Computed values

DFT (PBEsol) gives N3 Ta1 W2 (space group Amm2) (-1.5% biaxial strain in the (100) plane) a longest Ta bond length in the first coordination shell of 2.199 angstrom and a relative change in the (100) interplanar spacing of 0.907 %.
DFT (PBEsol) predicts that K1 La1 O6 Ti2 (space group Pmm2) (on the lattice of KLaHf2O6) has an electron effective mass m* of 1.26 m0.
MACE-MPA-0 (machine-learned potential) gives Cu2 In1 O4 Sc1 (space group P2/m) a V/N of 13.8 Å3/atom.
r2SCAN meta-GGA gives Cs2Bi2Cr2O7 (space group C2/m) a total magnetic moment per atom of 0.00 μB/atom.
PET-OMat-S (machine-learned potential) predicts that ordered Sn0.25Si0.75 (space group P3m1) (on the lattice of GeSi3) has a second-order elastic constant C44 of 25.58 GPa.
PET-OMAD-S (machine-learned potential) predicts that Ca1 Ge2 Sc2 (space group P4mm) has a lowest q = 0 optical phonon frequency ν_opt (minus sign if imaginary) of 70.47 cm⁻¹.
DFT (PBE) gives a two-dimensional crystal of Cd1 S1 Se1 Sn1 (on the lattice of SnGeSSe) a calculated energy gap of 0.00 eV.
PBEsol+U gives Cu1 Na1 O1 (space group I4/mmm) (-4.5% biaxial strain in the (100) plane, other dimensions held) an electron effective mass m* of 0.61 m0.
r²SCAN+D3(BJ) predicts that Al3 As2 Sb1 (space group P3m1) has a calculated minimum vertical band gap of 1.298 eV.
DFT (PBEsol) predicts that Al4AsSb3 (space group R3m) has an electron effective mass m* of 0.10 m0.
r2SCAN meta-GGA predicts that WTaS2Se2 (space group P3m1) has a DOS near EF (about ±0.4 eV) of 0.329 states/eV per atom.
PET-OMAD-S (machine-learned potential) gives B4 C4 Sr1 Zr1 (space group P4/m) a shear modulus (VRH average) of 126.7 GPa, a Hill-averaged Young's modulus of 306.7 GPa, a second-order elastic constant C11 of 506.3 GPa, a second-order elastic constant C12 of 186.2 GPa, a second-order elastic constant C13 of 51.34 GPa and a second-order elastic constant C33 of 206.3 GPa.
PET-OMat-S (machine-learned potential) predicts that Co1 Si4 Ti1 (space group Amm2) has a formation enthalpy of -0.29 eV atom⁻¹.
vdW-DF-C09 predicts that LaMnAsBi (space group I4/mmm) has a total magnetic moment per atom of 0.00 μB/atom.
DFT-LDA gives Ag2AuSn (space group Fm-3m) (on the lattice of Ag2NiSn) a DOS near EF (about ±0.2 eV) of 0.247 states/eV per atom and a Fermi velocity averaged over the Fermi surface of 11.72 10⁵ m/s.
PET-OMat-S (machine-learned potential) predicts that Ag2 Ca1 Hf1 Sn4 (space group P4/mmm) has a shear modulus (VRH average) of 19.94 GPa, a Hill-averaged Young's modulus of 53.57 GPa, a second-order elastic constant C11 of 80.23 GPa, a second-order elastic constant C12 of 55.62 GPa, a second-order elastic constant C13 of 39.84 GPa and a second-order elastic constant C33 of 83.26 GPa.
As measured, CaTiO3 (orthorhombic perovskite, Pnma) has a band gap of 3.46 eV. WC predicts that cubic CaTiO3 (space group Pm-3m) has a calculated energy gap of 1.84 eV.
DFT (PBEsol) gives Co1 Ge1 Ni1 Si1 (space group Pm) a formation enthalpy of -0.47 eV atom⁻¹.
DFT (PBEsol) gives Co1 Cu2 Pt2 (space group R3m) (+3% uniaxial strain along [11-20]) a unit cell dimension c of 31.30 angstrom, a D_calc of 14.63 g/cc, an average nearest-neighbour interatomic distance of 2.566 angstrom, a d_min(Pt–first shell) of 2.589 angstrom, a longest Pt bond length in the first coordination shell of 2.745 angstrom and an average transverse strain of -0.937 %.
SevenNet-0 (machine-learned potential) predicts that As1 Mg2 O5 (space group Pnnm) (-1% uniaxial strain along [010]) has a V/N of 13.7 Å3/atom.
DFT (PBE) gives Ag3 Co3 Sn2 (space group Pmm2) (-2% biaxial strain in the (100) plane) (remark: doubtful: the k-mesh, or the interpolation on it, may be too coarse) a highest spin magnetic moment among all atomic sites of 1.528 Bohr magnetons.
rigid-ion Morse (force field) predicts that ilmenite-type MnSnO3 (space group R-3) (+3% biaxial strain in the (0001) plane, other dimensions held) has a strain energy of 23.48 meV per atom and a half-trace of the in-plane stress tensor (compression negative) of 9.641 GPa.
r²SCAN+D3(BJ) predicts that B2NAs (space group Amm2) (remark: doubtful: it includes the strain energy of another functional's geometry) has a formation enthalpy of -0.01 eV atom⁻¹.
When Ti (P63/mmc) is measured, the volume is 17.64 Å³/atom (diffraction). EAM (force field) gives Ti (space group Fm-3m) a V/N of 17.9 Å3/atom.